Computed values

1. ordered GaSb$_{0.75}$P$_{0.25}$ (P$\bar{4}$3m, #215): r²SCAN+rVV10 formation enthalpy -0.23 eV/atom
2. Sc$_2$Mn$_3$Ir (C2/m, #12): r²SCAN bulk modulus K 101 GPa
3. BeGeAs2 (I-42d): HSEsol net magnetic moment μ 0.00 μB/atom
4. zinc-blende Ge$_{0.5}$Si$_{0.5}$ (F$\bar{4}$3m, #216): r²SCAN computed lowest direct bandgap 2.09 eV
5. NdTh5 (P4/mmm), (102) surface: r²SCAN surface energy σ 1.14 J m-2
6. Y$_5$Zr$_3$N$_8$ (R$\bar{3}$m, #166): r²SCAN calculated density 6.39 g cm⁻³, E$_{compound}$ − E$_{competing}$ phases 4 meV per atom, crystal binding energy relative to isolated atoms 6.72 eV/atom, N(E$_F$) 0.21 per eV per atom
7. YAlSe$_3$ (Pm, #6), light: 520, lifetime: 1, gap: G0W0, bands: semilocal: a photovoltaic cell's simulation (drift-diffusion, with G0W0's gap and AMSET on r²SCAN's bands) laser power converter efficiency at a wavelength of 520 nm 0.00 %
8. orthorhombic Ca2AuN (No. 63): r²SCAN net magnetic moment μ 0.00 μB/atom
9. TiRe$_2$ (I4/mmm, #139): r²SCAN+DMFT at 600 K with a fixed double counting, paramagnetic energy gap from paramagnetic DMFT 0.0 eV, DMFT quasiparticle mass enhancement m*/m$_b$ 1.00, Sommerfeld constant per formula unit calculated within DMFT 3.7 mJ/(mol K²), largest single-axis instantaneous local moment from dynamical mean-field theory 1.55 Bohr magnetons, maximum persistent local magnetic moment along one axis in the paramagnetic state (DMFT) 0.10 Bohr magnetons
10. rhombohedral sodium niobate (R3c, #161): a photovoltaic cell's simulation (drift-diffusion, with HSE06's gap and AMSET on r²SCAN's bands) solar cell efficiency 0 %
11. zinc-blende gallium nitride (F$\bar{4}$3m, #216): r²SCAN+rVV10 volume per atom 11.3 Å³/atom; vs experiment: GaN (P63mc): volume = 11.52 Å³/atom (diffraction)
12. Fe$_3$Al$_2$Sn$_4$ (Cmcm, #63): r²SCAN net magnetic moment μ 0.00 μB/atom
13. calcium orthogermanate (P$\bar{3}$m1, #164): HSE computed lowest direct bandgap 5.18 eV, computed SOC-corrected band gap 4.94 eV
14. rubidium tetrathiomolybdate (Pnma, #62): a photovoltaic cell's simulation (drift-diffusion, with HSE06's gap and AMSET on r²SCAN's bands) laser power converter efficiency at a wavelength of 405 nm 52.4 %, J–V curve fill factor at a laser wavelength of 405 nm 88 %, short-circuit current per unit incident power under 405 nm laser illumination 326 mA/W, open-circuit photovoltage under laser excitation at 405 nm 1.83 V
15. CoIn$_2$ (Fddd, #70): GGA-PBEsol net magnetic moment μ 0.00 μB/atom
16. HfZr4N5 (I4/m): r²SCAN net magnetic moment μ 0.00 μB/atom
17. CrVS$_3$ (P$\bar{1}$, #2): r²SCAN calculated density 3.83 g cm⁻³, E$_{compound}$ − E$_{competing}$ phases 38 meV per atom, crystal binding energy relative to isolated atoms 4.51 eV/atom, N(E$_F$) 0.08 per eV per atom
18. AgAl$_3$As$_2$Te$_2$ (P$\bar{4}$m2, #115): r²SCAN+rVV10 modulus of rigidity 25 GPa, modulus of elasticity 66 GPa
19. stannite copper cadmium germanium selenide (I$\bar{4}$2m, #121): derived from ABINIT (r²SCAN) and from the RPA on formation and cohesion (on r²SCAN's orbitals) shift in formation energy E$_f$ on going from DFT to RPA -0.016 eV/atom
20. NaC2H3N4·2H2O (P-1): r²SCAN+rVV10 bulk modulus K 24 GPa
21. chalcopyrite CuInS2 (I-42d): the RPA on a second structure type (on r²SCAN's orbitals) RPA relative energy of the α-NaFeO$_2$-type phase 154 meV per atom, absolute value of the energy difference ΔE with respect to the α-NaFeO$_2$ structure type in the random-phase approximation 154 meV per atom
22. Ca$_5$Sb$_3$ (P6$_3$/mcm, #193), (0001) facet: r²SCAN+rVV10 surface energy σ 0.64 J m-2
23. O'3-NaNiO2 (C2/m): HSE highest magnetic moment on any atom 0.88 Bohr magnetons, μ$_{0M}$ 0.00 T, energetic preference for ferromagnetism over the lowest-lying alternative ordering -1 meV per magnetic atom; vs experiment: ordered moment = 1 μB (monoclinic Jahn-Teller distorted layered structure, powder, for Ni, neutron diffraction)
24. La2C2Te (C2/c): r²SCAN volume per atom 24.0 Å³/atom
25. LaPtSi$_2$ (Cmcm, #63), (131) facet: r²SCAN workfunction 3.77 eV
26. CuMg$_2$AlSe$_4$ (I$\bar{4}$2m, #121): HSE computed lowest direct bandgap 2.74 eV, computed SOC-corrected band gap 2.69 eV
27. Mg$_3$In (P6$_3$/mmc, #194): r²SCAN formation enthalpy -0.11 eV/atom
28. Ti$_4$Zn$_2$O (Fd$\bar{3}$m, #227): r²SCAN computed VBM–CBM gap 0.00 eV
29. ordered In$_{0.75}$Al$_{0.25}$N (Cm, #8), (111) facet: r²SCAN (remark: may be polar) surface energy σ 1.68 J m-2
30. Ti$_2$GaN MAX phase: r²SCAN volume per atom 12.9 Å³/atom
31. Fe$_{13}$Ge$_2$ (C2/m, #12), (110) facet: r²SCAN workfunction 4.19 eV
32. CuSbS (Pnma, #62): r²SCAN+rVV10 calculated density 5.44 g cm⁻³, E$_{compound}$ − E$_{competing}$ phases 49 meV per atom, crystal binding energy relative to isolated atoms 3.53 eV/atom